Simulation summary

Compound & Symmetry & System & Method & Remark & Result & lab value \\
\hline
Ti$_3$Bi$_2$Gd$_2$O$_{12}$ & Pc & - & r2SCAN+U & - & density 7.44 g/cm³; energy above competing phases -12 meV/atom & - \\
Al$_5$Mn$_6$Si$_6$ & Pmm2 & - & r2SCAN+rVV10 & - & calculated band gap 0.00 eV & - \\
MoLa$_2$O$_6$ & I$\bar{4}$2m & - & r2SCANh, of the electrons alone, at long wavelengths & - & birefringence 0.007; refractive index 1.920 & - \\
(103)-oriented W$_3$Ta$_2$Si$_{10}$ surface & I4/mmm & - & r2SCAN+rVV10 & - & work function 5.01 eV & - \\
Cu$_5$Li$_2$S$_5$ & C2 & wavelength: 633, thickness: 10 & GGA-PBEsol & - & least plasma energy over polarisations 3.70 eV; ratio of the second-greatest to the greatest of the three principal plasma energies 0.92; width of the clear window above the lowest plasmon 0.42 eV; reflectance at 633 nm 37 %; plasmonic quality −ε1/ε2 at 633 nm 0.61; lightness L* 34 & - \\
(010)-oriented W$_2$TaB surface & Cmcm & - & GGA-PBEsol & - & surface energy 3.72 J/m2 & - \\
GaBa$_3$N$_3$ & P6$_3$/m & - & r²SCAN & - & magnetic moment 0.00 μB/atom & - \\
Ni$_2$LiP$_2$ & I4/mmm & - & GGA-PBEsol & - & formation energy -0.67 eV/atom & - \\
CrAl$_3$S$_6$ & R3 & - & HSE & - & calculated least direct gap 2.99 eV & - \\
Al$_4$Ga$_4$Fe$_{17}$V$_7$ & I4mm & - & r2SCAN+DMFT at 600 K with a fixed double counting, paramagnetic, with an assumed rate for phonons & sensitive to the assumed scattering & paramagnet's Seebeck coefficient at 600 K by DMFT 41 μV/K & - \\
Mg3As2 & Ia-3 & - & HSE & - & calculated band gap 2.04 eV & band gap 2.6 eV (cubic) \\
FeB$_2$O$_4$ & I$\bar{4}$2d & - & r2SCAN+U & - & formation energy -2.35 eV/atom & - \\
vanadium(II) sulfide & P6$_3$/mmc & - & r2SCAN+rVV10 & - & volume 15.5 Å³/atom & volume 14.21 Å³/atom (diffraction) \\
In$_2$TlKTeSe$_3$ & P2$_1$ & temperature: 300 & Boltzmann equation in r2SCAN+rVV10 & - & mean lattice thermal conductivity at 300 K by the Boltzmann equation in r2SCAN 0.55 W/(m K); lattice thermal conductivity in its worst direction at 300 K by the Boltzmann equation in r2SCAN 0.33 W/(m K); ratio of the best direction's lattice thermal conductivity to the worst's at 300 K by the Boltzmann equation in r2SCAN 2.92; mean width of the phonons, as a share of their frequency, at 300 K by the Boltzmann equation in r2SCAN 4.20 %; share of the lattice thermal conductivity that is tunnelling between modes at 300 K by the Boltzmann equation in r2SCAN 20.00 % & - \\
NaWO3 & Pm-3m & - & r2SCAN, for the best-conducting or the mean polarisation & - & energy of the lowest plasmon for the best-conducting or the mean polarisation 2.58 eV & - \\
(100)-oriented silicon ditelluride surface & I$\bar{4}$2d & - & r2SCAN+rVV10 & may be polar & surface energy 0.57 J/m2 & - \\
Li2ZrTiPt2Ga2 & R3m & - & r²SCAN & - & density 9.48 g/cm³; energy above competing phases 10 meV/atom; cohesive energy 4.71 eV/atom & - \\
FeGeSi$_{30}$ & P1 & - & r²SCAN & - & shear modulus 64 GPa; Young's modulus 156 GPa & - \\
InRbS$_2$ & C2/c & - & HSE & - & calculated band gap 3.28 eV & - \\
Cu$_3$ScLa$_2$Sb$_4$ & I$\bar{4}$2d & temperature: 300, bands: hse06, doping: 20 & Boltzmann transport at a constant relaxation time (r2SCAN's bands fitted to HSE06's, with spin-orbit coupling) & - & Seebeck coefficient with 10²⁰ holes per cm³ at 300 K from the bands alone 82 μV/K; conductivity mass with 10²⁰ holes per cm³ at 300 K 0.56 mₑ; complexity factor with 10²⁰ holes per cm³ at 300 K 1.1; peak power factor with holes at 300 K for 10 fs 3.8 μW/(cm K²); peak power factor with holes at 300 K for 10 fs along the best axis 4.2 μW/(cm K²); ratio of the best axis's peak power factor with holes at 300 K to the worst axis's at that doping 1.4 & - \\
Hf$_3$CdN$_4$ & Pm$\bar{3}$m & - & r²SCAN & - & volume 12.0 Å³/atom & - \\
P-phase NaNbO3 & Pbcm & - & a symmetry test for piezoelectricity & - & largest harvesting figure e31,f²/ε 0.0 GPa; hydrostatic piezoelectric coefficient 0.0 pC/N; largest piezoelectric shear coefficient 0.0 pC/N; largest coupling of a shear thickness vibration 0.0 % & - \\
Bi10Mo3O24 & C2 & - & HSE & - & calculated least direct gap 4.00 eV; density 7.71 g/cm³; energy above competing phases -8 meV/atom & - \\
SiAsS & P$\bar{1}$ & - & ensemble Monte Carlo (on r2SCAN's valleys corrected by HSE06) & with couplings borrowed from higher states & fall of the electrons' velocity between the field of its maximum and twice that field 9 %; maximum drift velocity of electrons 0.80 10⁷ cm/s; field at which electrons reach 90% of their maximum velocity 150 kV/cm; electron mobility along the field by Monte Carlo 110 cm²/(V s); mean energy of electrons at 100 kV/cm 0.064 eV; mean velocity of electrons over their first 50 nm at 100 kV/cm 0.60 10⁷ cm/s & - \\